Computed values

With DFT-HSE06, we obtain for AlMn4Nb (F-43m) a V/N of 17.2 Å^3/atom. With DFT (LDA), we obtain for SnBaAs (P21/m) a V/N of 30.8 Å^3/atom. With PET-OMat-S (machine-learned potential), we obtain for In4ZnAs4S (R3m) a V/N of 28.0 Å^3/atom. Calculations on Rh4Ti2SiGe (Cmmm) with OFR2 yield a V/N of 13.7 Å^3/atom. With DFT-PBEsol, we obtain for Na4SSe (R-3m) a V/N of 24.3 Å^3/atom. Calculations on Ga3Nb (I4/mmm) (-0.8% uniaxial strain along [001]) with PET-OMat-S (machine-learned potential) yield a V/N of 16.0 Å^3/atom. As measured, unstrained Ga3Nb (I4/mmm) has a volume of 15.65 Å³/atom (293 K, diffraction). Calculations on PdNbTa (P4/nmm) with DFT-PBEsol yield a V/N of 16.6 Å^3/atom. Calculations on Au2InAg2Sb (P-4m2) with PET-OMAD-S (machine-learned potential) yield a V/N of 21.8 Å^3/atom. With PET-OMAD-S (machine-learned potential), we obtain for SrCaTi2O6 (Imm2) a V/N of 11.4 Å^3/atom. Calculations on zinc-blende BeS (F-43m) with optB86b-vdW yield a V/N of 14.4 Å^3/atom. With PET-OMAD-S (machine-learned potential), we obtain for Na2KP (Pmmn) a V/N of 27.7 Å^3/atom. With DFT-PBEsol, we obtain for Li12SbAs3 (Pm-3m) a V/N of 14.8 Å^3/atom. With DFT-PBEsol, we obtain for ZnCd4MgS6 (P3m1) a V/N of 23.4 Å^3/atom. With r2SCAN+SOC, we obtain for Sn8GeSi (I-4) a V/N of 32.2 Å^3/atom. With DFT-PBEsol, we obtain for Cs2RbIrO6 (Fm-3m) a V/N of 18.9 Å^3/atom. With MACE-MPA-0 (machine-learned potential), we obtain for ErGeS (P4/nmm) a V/N of 20.7 Å^3/atom.